Calculated properties

Formula & Space group & Functional & Remark & Volume [Å³ per atom] & measured \\
\hline
GaRhTh & P-62m, no. 189 & PBEsol & - & 20 & - \\
InN4Sc2Y & C2/m, no. 12 & PBE & - & 13 & - \\
AlSiSr & P-6m2, no. 187 & r2SCAN & - & 25 & - \\
Be2TeSe & P-4m2 & GFN1-xTB (tight binding) & - & 19 & - \\
Cu2ScY & P4/mmm, no. 123 & PBEsol & - & 18 & - \\
CaO6SrTi2 & I-42m, no. 121 & rigid-ion Morse (force field) & - & 12 & - \\
Ca3Sr & Pm-3m, no. 221 & LDA & - & 40 & - \\
Ca3O4Zn & P-43m, no. 215 & MACE-MPA-0 (machine-learned potential) & - & 17 & - \\
AlGaIn2O6 & Cm, no. 8 & SevenNet-0 (machine-learned potential) & - & 12 & - \\
B2 CoFe & Pm-3m, no. 221 & PET-OMat-S (machine-learned potential) & - & 11 & volume = 11.66 Å³/atom (diffraction) \\
SSb4Se3Te2 & Pm, no. 6 & PBE+D3(BJ) & - & 28 & - \\
Cd4HgTe5 & Imm2 & PET-OMat-S+D3(BJ) (machine-learned potential) & - & 35 & - \\
NiRuSi2 & P21, no. 4 & MACE-MPA-0 (machine-learned potential) & - & 12 & - \\
C2Hf3N6Zr5 & Pm, no. 6 & PBEsol & - & 12 & - \\
Fe2MnNi & P4/mmm, no. 123 & LDA & doubtful & 10 & - \\
InO6Sc2Y & R3, no. 146 & r2SCAN & - & 13 & - \\
Al2Ga9InSe12 & P31m, no. 157 & PBE+D3(BJ) & - & 25 & - \\
MgO3Ru & R3c, no. 161 & MACE-MPA-0 (machine-learned potential) & - & 11 & - \\
Ge3SSeSnTe2 & Pm, no. 6 & SevenNet-l3i5 (machine-learned potential) & - & 27 & - \\
FeNiPt & P3m1, no. 156 & PBEsol & - & 13 & - \\
NNa3 & P6/mmm, no. 191 & AM05 & - & 21 & NNa3 (Pm-3m): volume = 26.37 Å³/atom (293 K, diffraction) \\
Ca3N4SrZn2 & Amm2, no. 38 & PBEsol & - & 17 & - \\
SiTi & Fm-3m, no. 225 & PBEsol & - & 16 & - \\
Hf2N5NbTaZr & Imm2, no. 44 & PET-MAD-S 1.6 (machine-learned potential) & - & 11 & - \\
CoGeNiSi & Pmn21, no. 31 & PBE & - & 13 & - \\
In2GaAsSb2 & Imm2 & PBE & - & 32 & - \\
Al2As3Ga2P & Amm2, no. 38 & PET-OMAD-S (machine-learned potential) & - & 22 & - \\
BiCuSeO & P4/nmm & PBE & - & 18 & - \\
C2CrMo3N2 & P-3m1, no. 164 & MACE-MPA-0 (machine-learned potential) & - & 10 & - \\
HfN4Nb3 & Pm-3m, no. 221 & PBEsol & - & 11 & - \\
Ge2InScTe5 & P3m1, no. 156 & r²SCAN+rVV10 & - & 29 & - \\
GaHf2 & I4/mcm, no. 140 & PET-OMat-S (machine-learned potential) & - & 20 & volume = 19.74 Å³/atom (diffraction) \\